Computed values

PET-MAD-S 1.6 (machine-learned potential) run on IrMgCsCl6 in No. 149 finished: lowest optical phonon at the zone centre (negative if imaginary) = 47.50 cm⁻¹
SOGGA run on Ni14MoV in No. 44 finished: density of states within about 0.4 eV of the Fermi level = 1.526 states/eV per atom
HSE06+D3(BJ) run on TaO2 in No. 42 finished: volume = 12 Å³/atom [lab value: TaO2 (I41/a): volume 11.31 Å³/atom (diffraction)]
GLLB-SC run on TiPbBa2O6 in No. 225, (001) in-plane biaxial strain of +3%, no out-of-plane cell relaxation (remark: doubtful) finished: electron effective mass = 0.42 m_e
PBEsol+DMFT run on Ni2PtCo2Mn3 in No. 42, biaxially strained by -1.2% in the (001) plane finished: largest lasting moment of a d shell in the paramagnet = 3.132 μB, largest instantaneous moment of a d shell = 3.391 μB
HSE06 run on SnGeSe4 in C2/m finished: onset of strong absorption (10 per μm) = 2.534 eV, reflectance at 589 nm = 29.59 %, refractive index at 589 nm = 3.360, extinction coefficient at 589 nm = 0.280, refractive index at 193 nm = 2.287, extinction coefficient at 193 nm = 2.833
PBEsol run on AlCr in No. 227, biaxially strained by -1.5% in the (110) plane finished: mean in-plane stress, positive in tension = -4.557 GPa
PBEsol run on CoReS4 in Cmmm finished: formation energy = -0.3 eV/atom
LDA run on vacancy-ordered double perovskite Cs2TeCl6 in Fm-3m finished: calculated band gap = 2.3 eV [lab value: optical gap 2.51 eV (powder, optical absorption edge)]
r2SCAN run on Hf2ZrSiC4 in No. 160 finished: formation energy = -0.6 eV/atom
rMS-RPBEl run on Al5CuFe4 in No. 123 finished: density of states within about 0.2 eV of the Fermi level = 0.786 states/eV per atom, spin polarisation near the Fermi level = -54.60 %, largest spin moment on one atom = 0.730 μB
MS2 run on stannite SnHgCu2S4 finished: calculated band gap = 0.0 eV [lab value: band gap 0.9 eV (powder, diffuse reflectance)]
rev-vdW-DF2 run on ordered In0.5Al0.5S in No. 62 finished: volume = 24 Å³/atom
HSE03 run on In2Ca6O in No. 225 (remark: without LO-TO splitting) finished: highest zone-center phonon = 285 cm-1
r2SCAN run on Al6PtCoRu4 in No. 123 finished: density of states within about 0.4 eV of the Fermi level = 0.557 states/eV per atom
r²SCAN+rVV10 run on CrHf2Si2 in No. 12, spin polarisation off finished: density of states within about 0.4 eV of the Fermi level = 0.679 states/eV per atom
HISS run on Pd3IrY2 in No. 166, at 4 gigapascals finished: volume = 18 Å³/atom
MACE-MPA-0 (machine-learned potential) run on Sn5STe4 in R-3m (remark: without LO-TO splitting) finished: highest zone-center phonon = 178 cm-1
PET-OMat-S (machine-learned potential) run on CaLi2AsP in No. 42, Fmm2-type ordering finished: bulk modulus = 47 GPa
r2SCAN run on Sn2Zr2S7Se in No. 8 finished: electron effective mass = 0.32 m_e
r²SCAN+rVV10 run on Co2Ag3Al3 in P4/mmm, at 7.5 GPa (remark: doubtful) finished: volume = 14 Å³/atom
r2SCAN run on Cu5Ru4Co3 in No. 156 finished: bulk modulus = 208 GPa
HSE06 run on KNaCu2S2 in Pnnm finished: calculated band gap = 1.4 eV
PBEsol+DMFT run on Mn2NbO6 in No. 12 finished: largest lasting moment of a d shell in the paramagnet = 3.318 μB, largest instantaneous moment of a d shell = 3.491 μB